[PET-OMAD-S (machine-learned potential)] orthorhombic NbW2 (Cmcm, No. 63), +2.4% biaxial strain in the (100) plane, other dimensions held (remark: without LO-TO splitting): highest optical phonon frequency at Γ = 224 cm^-1
[DFT-PBEsol] cubic barium zirconate (Pm-3m, No. 221) (remark: without LO-TO splitting): highest optical phonon frequency at Γ = 508 cm^-1 [experimental value: highest zone-centre phonon = 520 cm⁻¹ (cubic perovskite, ceramic, IR spectroscopy)]
[HSEsol] tetragonal Zn3MgBa4Ge4 (I-42m, No. 121): atomic volume = 26 Å^3/atom
[SCAN+rVV10] orthorhombic Al2MnV (Imm2, No. 44): computed energy gap = 0.3 eV
[DFT-PBEsol] BaSi2 (P4332), -1.2% biaxial strain in the (001) plane: strain energy = 2.128 meV per atom, mean in-plane stress σ∥ (positive = tensile) = -1.127 GPa
[PET-OMat-S (machine-learned potential)] orthorhombic Al3GaN3P (Amm2, No. 38): atomic volume = 13 Å^3/atom
[DFT-r2SCAN] monoclinic ordered AlSb0.75As0.25 (P21, No. 4): crystal density = 4.468 g/cm3, average nearest-neighbor distance ⟨dNN⟩ = 2.563 Å, length of lattice vector a = 7.413 Å, cell parameter along the b axis = 7.413 Å, unit-cell parameter c = 7.414 Å, β (conventional cell) = 90.05 deg
[DFT-r2SCAN] tetragonal AuZr2Y (P4mm, No. 99), on the lattice of YZr2Ni: in-plane ρ0 × λ (⊥ c) = 12.42 10⁻¹⁶ Ω m², ρ × λ parallel to the c axis = 15.91 10⁻¹⁶ Ω m²
[DFT-HSE06] trigonal Al3InSb2P2 (P3m1, No. 156): length of lattice vector a = 4.179 Å, unit-cell parameter c = 13.76 Å, crystal density = 3.999 g/cm3, average nearest-neighbor distance ⟨dNN⟩ = 2.475 Å, minimum first-shell coordination distance d_min of Al = 2.372 Å, longest Al–neighbour distance in the first coordination sphere = 2.666 Å
[MACE-MPA-0+D3(BJ) (machine-learned potential)] ScAlPAs (R3m): formation energy = -0.6 eV/atom
[PBEsol+DMFT] orthorhombic VW3C4 (Cmm2, No. 35): highest long-lived on-site d-electron moment in the paramagnetic (PM) phase = 0.111 μB, largest equal-time local magnetic moment of any d shell = 1.735 μB, quasiparticle mass enhancement = 1.052
[DFT-PBEsol] rhombohedral thallium bismuth telluride (R3m, No. 160): lowest zone-center optical phonon frequency (negative if imaginary) = 44.75 cm^-1
[WC] B19 RhMo (Pmma, No. 51), +2.4% uniaxial strain along [010]: atomic volume = 15 Å^3/atom
[DFT-HSE06] hexagonal NiTaSb (P63/mmc, No. 194) (remark: doubtful): DOS near EF (about ±0.2 eV) = 0.555 states/eV per atom
[DFT-PBEsol] tetragonal ordered Mg0.2Cd0.8Se (I-4m2, No. 119) (remark: without LO-TO splitting): highest optical phonon frequency at Γ = 295 cm^-1
[DFT-r2SCAN] moganite (silica), +1.5% biaxial strain in the (010) plane: length of lattice vector a = 14.00 Å, cell parameter along the b axis = 4.874 Å, unit-cell parameter c = 8.842 Å, crystal density = 2.548 g/cm3, average nearest-neighbor distance ⟨dNN⟩ = 1.613 Å, minimum first-shell coordination distance d_min of O = 1.612 Å [experimental value: unstrained SiO2 (amorphous, quartz glass): density = 2210 kg/m³ (293 K)]
[BLYP+D3(BJ)] tetragonal ordered CaS0.5Se0.5 (P4/mmm, No. 123), +1.5% biaxial strain in the (001) plane: computed energy gap = 2.4 eV
[TASK] 2H-MoTe2 (P63/mmc), at 1 GPa: computed minimum direct band gap = 1.154 eV [experimental value: MoTe2 (P63/mmc) at ambient pressure: smallest direct gap = 1.03 eV (room-temperature photoluminescence)]
[r²SCAN+rVV10] triclinic MnAsSe4 (P-1, No. 2): net magnetic moment μ = 0.4 μB per atom
[r²SCAN+SOC] trigonal NbHfN2 (P-3m1, No. 164), 2 + 2 superlattice (remark: doubtful: it includes the strain energy of another functional's geometry): formation energy = -1.6 eV/atom
[GW (G₀W₀@HSE06)] CaZnTeO5 (C2/c): computed energy gap = 5.0 eV
[r²SCAN+rVV10] HfNi2Cu (I-4m2): atomic volume = 13 Å^3/atom
[MS-PBEl] tetragonal In3Rh2Ru (P4/mmm, No. 123): DOS near EF (about ±0.4 eV) = 0.417 states/eV per atom
[MS0] rhombohedral ordered Sr0.5Ca0.5Te (R3m, No. 160): ΔE relative to P4/mmm = 56.11 meV per atom
[DFT-PBEsol] tetragonal In4Sc3Y (I4/mmm, No. 139): bulk modulus K = 70 GPa
[DFT-PBEsol] SrSb2 (P21/m): DOS near EF (about ±0.4 eV) = 0.315 states/eV per atom
[rev-vdW-DF2] hexagonal PdLaTe (P-6m2, No. 187): atomic volume = 26 Å^3/atom
[DFT-r2SCAN] triclinic InZnAgSeS2 (P1, No. 1) (remark: doubtful): directional harmonic mean hole mass ⟨1/mh*⟩⁻¹ = 1.002 mₑ
[DFT-PBEsol] hexagonal Ru2Ge (P-62m, No. 189): formation energy = 0.0 eV/atom
[LAK] TiRhAs (F-43m): atomic volume = 17 Å^3/atom [experimental value: TiRhAs (Pnma): volume = 14.88 Å³/atom (diffraction)]
[DFT-r2SCAN] GaAl3As2Sb2 (P3m1) (remark: doubtful: the gap is so narrow that the bands may be crossed or inverted): computed energy gap = 0.1 eV
[DFT-PBEsol] cubic ordered Co3Si0.5Ge0.5 (Fm-3m, No. 225): bulk modulus K = 249 GPa